Calculated properties

We ran r2SCAN, with independent particles on β-WB [Cmcm] and found that its film k at 365 nm is 2.50 and its 365 nm refractive index (RI) of the film is 2.22.
We ran r2SCAN+U on VOF [Pmn21] (remark: without scattering by spins) and found that its a-axis lattice thermal conductivity κ_lat at 300 K (r2SCAN+U, phonon BTE) is 12.64 W/(m K), its r2SCAN+U phonon thermal conductivity in the b direction at 300 K from the Boltzmann transport equation is 8.69 W/(m K), its r²SCAN+U Boltzmann transport lattice thermal conductivity κ_lat along [001] at 300 K is 7.95 W/(m K), its lattice thermal conductivity along the most conductive direction at 300 K (BTE, r2SCAN+U) is 12.64 W/(m K) and its average lattice thermal conductivity of the isotopically pure crystal at 300 K (BTE, r2SCAN+U) is 9.77 W/(m K).
We ran r2SCAN+rVV10 on Hg2Cd2ZnTe5 [C2] and found that its calculated density is 6.64 g/cc, its decomposition energy (negative if stable) is 5 meV atom⁻¹ and its E_coh per atom is 2.19 eV per atom.
We ran r2SCAN on AlKF4 [P21/m] and found that its bulk modulus K is 46 GPa.
We ran HSE06 on chalcopyrite InAuS2 and found that its min[E_CB2(k) − E_CB1(k)] for k near the CBM (HSE06, up to 5 eV) is 2.90 eV.
We ran G0W0@PBEsol on Al2V5C3 [R-3m] (start: PBEsol) and found that its electron lifetime at 2 eV (G0W0 on PBEsol) is 3.4 fs, its electron IMFP at 2 eV from PBEsol-based G0W0 is 0.7 nm, its PBEsol+G0W0 quasiparticle lifetime of holes 2 eV below the Fermi level is 5.7 fs, its hole inelastic mean free path at 2 eV (G0W0 on top of PBEsol) is 1.4 nm and its electron IMFP at 5 eV from PBEsol-based G0W0 is 0.4 nm.
We ran HSE06 on stannite-type ZnCu2GeSe4 and found that its calculated smallest valence-to-conduction band separation at the same k-point is 0.88 eV, its bandgap calculated with spin–orbit coupling (SOC) is 0.80 eV, its calculated density is 5.45 g/cc and its decomposition energy (negative if stable) is 7 meV atom⁻¹. Measurements on ZnCu2GeSe4 (I-42m) find a density of 5.5 g/cm³ (tetragonal stannite, observed). Measurements on ZnCu2GeSe4 (phase not stated) find a band gap of 1.63 eV (direct). Measurements on ZnCu2GeSe4 (I-4) find a band gap of 1.38 eV (powder, diffuse reflectance).
We ran r2SCAN on Co2ReB4 [Immm] and found that its volume per atom is 8.1 Å³ per atom.
We ran r2SCAN+rVV10 on PmHg2Te [Cmcm] and found that its volume per atom is 26.9 Å³ per atom.
When Y4BS3 [Cmmm] is calculated with r2SCAN, the ρ(300 K) for 8 nm × 8 nm wire (r2SCAN, SOC-corrected where applicable) is 42.6 μΩ·cm, the τ_Drude(300 K) is 15.8 fs, the electrical resistivity due to phonon scattering at 77 K in the Ziman approximation, using r2SCAN with any correction for spin-orbit interaction is 2.70 μΩ·cm, the ħω_p (r²SCAN) is 3.63 eV, the temperature coefficient of the phonon-limited resistivity at 300 K (r2SCAN, with any spin-orbit correction) is 0.399 % per K and the resistivity anisotropy ρ_max/ρ_min (r2SCAN, with any spin-orbit correction) is 1.04.
We ran r2SCAN on the (001) surface of NbTmCa2O6 [Imm2] and found that its specific surface energy is 0.86 J m⁻².
When Zn4OsSc5 [P4/mmm] is calculated with the Boltzmann equation for a metal (on r2SCAN's electron-phonon coupling, with PBEsol's spin-orbit correction), the electron λ_mfp(300 K) is 5.5 nm, the intrinsic (phonon-limited) resistivity ρ at 300 K is 24.77 μΩ·cm, the ρ(300 K) for 8 nm × 8 nm wire (r2SCAN, SOC-corrected where applicable) is 32.8 μΩ·cm, the Drude momentum relaxation time of electrons at 300 K in r2SCAN, with any spin-orbit coupling correction included is 10.6 fs, the resistivity anisotropy ρ_max/ρ_min (r2SCAN, with any spin-orbit correction) is 1.17 and the phonon-limited resistivity at 300 K along the most conductive direction (r2SCAN, with any spin-orbit correction) is 22.35 μΩ·cm.
When arsenopyrite-type RhSb2 is calculated with r2SCAN, the ¹²¹Sb Mössbauer quadrupole coupling is 9.46 mm/s.
When Pd2Y3 [R-3] is calculated with a learned potential, harmonic, on a structure that the potential relaxed and DFT didn't, the frequency of the softest zone-centre optic mode with a machine-learning interatomic potential (negative when imaginary) is 64 cm⁻¹, the MLIP highest zone-center phonon frequency without the non-analytical correction is 171 cm⁻¹, the minimum phonon frequency over cell-doubling q-points with a machine-learned interatomic potential (negative values denote imaginary frequencies) is 35 cm⁻¹, the frequency of the most unstable phonon mode with a machine-learned interatomic potential (negative, or 0 if all modes are stable) is 0 cm⁻¹, the maximum phonon frequency (machine-learning potential) is 173 cm⁻¹ and the average phonon frequency from a machine-learning interatomic potential is 108 cm⁻¹.
We ran r2SCAN on the (001) surface of RhNiB [Pnma] (spin-restricted) and found that its specific surface energy is 2.18 J m⁻².
We ran phonons alone in r2SCAN, at 300 K on Pd4Sc3Ge4 [Immm] (spin-orbit: if heavy) and found that its phonon contribution to the electrical resistivity at 300 K at the r2SCAN level, with any spin-orbit coupling (SOC) correction included is 66.33 μΩ·cm and its conduction-electron mean free path at 300 K calculated with r2SCAN plus any correction for spin-orbit interaction is 3.9 nm.
We ran r2SCAN on Al7ZnSr2 [P4mm] and found that its bulk modulus K is 60 GPa.
We ran r2SCAN on Zr3Zn3O [Fd-3m] and found that its G-modulus is 80 GPa and its Young's modulus is 199 GPa.
We ran linear response in PBEsol on LaHg2 [P6/mmm] and found that its dimensionless e-ph coupling constant is 0.73.
When 16H polytype of CdI2 [P63mc] is calculated with r2SCAN+rVV10, the magnetic moment is 0.00 Bohr magnetons per atom.
We ran r2SCAN+U on Mn6BaO12 [C2/m] and found that its bulk modulus K is 142 GPa.
When BaCs4I5 [R-3m] is calculated with r2SCAN, the volume per atom is 54.5 Å³ per atom.
We ran r2SCAN+rVV10 on the (010) surface of ScInS3 [Cmc21] and found that its specific surface energy is 0.15 J m⁻².
We ran AMSET without the carriers' screening of phonons (r2SCAN's bands fitted to HSE06's, with spin-orbit coupling) on ScSbS3 [Pnma] (temperature: 900, bands: hse06, carriers: holes, doping: 19) and found that its hole mobility at 900 K (AMSET) is 2 cm²/Vs, its hole mobility μh at 900 K along the second-highest-mobility axis (AMSET) is 2 cm²/Vs, its relative contribution of polar optical phonons to hole scattering in the pure crystal at 900 K is 97 %, its 1/τ_POP (holes, pure crystal, 900 K) is 520.8 per ps, its hole mobility at p = 10¹⁹ cm⁻³ and 900 K (AMSET) is 2 cm²/Vs and its p-type conductivity at p = 10¹⁹ cm⁻³ and 900 K (AMSET) is 3 S/cm.